First-principles data

r2SCAN predicts that Li2ClBr (I-42d) has a lattice constant a of 5.660 Å, a lattice constant c of 11.30 Å, a density of 2.371 g/cm³, a mean distance to the nearest neighbour of 2.415 Å and a mean distance from Cl to its 4 nearest neighbours of 2.377 Å.

r2SCAN predicts that CdZn4S4Se (R3m) has a lattice constant a of 3.891 Å, a lattice constant c of 48.54 Å, a density of 4.549 g/cm³ and a mean distance to the nearest neighbour of 2.370 Å.

PBEsol gives PdSe2 (palladium diselenide) (Pbca) a lattice constant a of 6.139 Å, a lattice constant b of 6.151 Å, a lattice constant c of 6.165 Å, a density of 7.542 g/cm³, a mean distance to the nearest neighbour of 2.487 Å and a shortest distance from Pd to its first shell of neighbours of 2.567 Å. Experimentally, it has a = 5.72, b = 5.8, c = 7.67 Å (diffraction, on the paper's own axes) and a density of 6.77 g/cm³ (distorted pyrite-type orthorhombic).

r2SCAN+D3(BJ) predicts that GeSiC2 (P-6m2) (+1.5% uniaxial deformation along [1-100]) has a lattice constant a of 3.179 Å, a lattice constant c of 6.987 Å, a density of 3.422 g/cm³, a mean distance to the nearest neighbour of 1.823 Å, a shortest distance from Si to its first shell of neighbours of 1.822 Å and a longest distance from Si to its first shell of neighbours of 1.835 Å.

r2SCAN predicts that permingeatite (Cu3SbSe4) has a lattice constant a of 5.664 Å, a lattice constant c of 11.29 Å, a density of 5.761 g/cm³ and a mean distance to the nearest neighbour of 2.426 Å. Experiment gives it a = 5.654, c = 11.256 Å (298 K) and a density of 6 g/cm³ (298 K, pycnometric).

r2SCAN gives InAl3P3As (Amm2) (at 1 GPa) a lattice constant a of 3.956 Å, a lattice constant b of 7.944 Å, a lattice constant c of 11.20 Å, a density of 3.430 g/cm³, a mean distance to the nearest neighbour of 2.403 Å and a shortest distance from As to its first shell of neighbours of 2.403 Å.

r2SCAN gives ZrCoZn (Cmcm) (-0.8% uniaxial strain along [001]) a lattice constant a of 4.013 Å, a lattice constant b of 8.962 Å, a lattice constant c of 5.044 Å, a density of 7.892 g/cm³, a mean distance to the nearest neighbour of 2.571 Å and a shortest distance from Zr to its first shell of neighbours of 2.670 Å.

r2SCAN predicts that LaPbSbO6 (P312) (under 15 GPa pressure) has a lattice constant a of 5.387 Å, a lattice constant c of 4.822 Å, a density of 7.725 g/cm³, a mean distance to the nearest neighbour of 2.026 Å, a shortest distance from Pb to its first shell of neighbours of 2.126 Å and a longest distance from Pb to its first shell of neighbours of 2.126 Å.

r2SCAN gives Li3NbO4 (trilithium niobate) (I4/mmm) (under 6 GPa pressure) a lattice constant a of 4.070 Å, a lattice constant c of 8.166 Å, a density of 4.363 g/cm³, a mean distance to the nearest neighbour of 1.988 Å, a shortest distance from O to its first shell of neighbours of 1.907 Å and a longest distance from O to its first shell of neighbours of 2.177 Å.

HSE06+D3 predicts that F (P63/m) (remark: doubtful: two programs disagree under rVV10) has a lattice constant a of 8.802 Å, a lattice constant c of 3.138 Å, a mean distance to the nearest neighbour of 1.389 Å, a shortest distance from F to its first shell of neighbours of 1.389 Å and a longest distance from F to its first shell of neighbours of 1.389 Å.

r2SCAN gives CdHg2ZnTe4 (P3m1) a lattice constant a of 4.550 Å, a lattice constant c of 15.03 Å, a density of 6.713 g/cm³ and a mean distance to the nearest neighbour of 2.772 Å.

r2SCAN predicts that 4H-zinc monosulfide (P63mc) (+0.8% uniaxial deformation along [0001]) has a lattice constant a of 3.800 Å, a lattice constant c of 12.56 Å, a density of 4.120 g/cm³, a mean distance to the nearest neighbour of 2.335 Å, a shortest distance from Zn to its first shell of neighbours of 2.334 Å and a longest distance from Zn to its first shell of neighbours of 2.344 Å. In experiments on unstrained ZnS (4H, P63mc), a = 3.81, c = 12.46 Å. In experiments on unstrained ZnS (wurtzite, P63mc), the density is 4.1 g/cm³ (synthetic).

PBEsol predicts that VNi5 (Cmmm) has a lattice constant a of 3.489 Å, a lattice constant b of 10.38 Å, a lattice constant c of 3.518 Å, a density of 8.974 g/cm³, a mean distance to the nearest neighbour of 2.441 Å and a mean distance from V to its 12 nearest neighbours of 2.459 Å.

HSE06+D3 gives PNO2F6 (Cmmm) (under 0.5 GPa pressure) a lattice constant a of 6.463 Å, a lattice constant c of 5.247 Å, a density of 2.678 g/cm³, a mean distance to the nearest neighbour of 1.463 Å, a shortest distance from P to its first shell of neighbours of 1.602 Å and a longest distance from P to its first shell of neighbours of 1.616 Å.

r2SCAN gives rhombohedral lanthanum iron oxide (R-3c) a lattice constant a of 5.611 Å, a lattice constant c of 13.44 Å, a density of 6.600 g/cm³, a mean distance to the nearest neighbour of 2.088 Å, a shortest distance from Fe to its first shell of neighbours of 2.011 Å and a longest distance from Fe to its first shell of neighbours of 2.011 Å. Measurements on LaFeO3 (orthorhombic perovskite, Pbnm setting, Pnma) find a density of 6.656 g/cm³ (X-ray density).

PBEsol predicts that Cr2FeAl (Pmmm) (biaxially strained by -1.2% in the (001) plane) (remark: doubtful) has a lattice constant a of 2.859 Å, a lattice constant b of 3.827 Å, a lattice constant c of 4.135 Å, a density of 6.855 g/cm³, a mean distance to the nearest neighbour of 2.389 Å and a shortest distance from Al to its first shell of neighbours of 2.389 Å.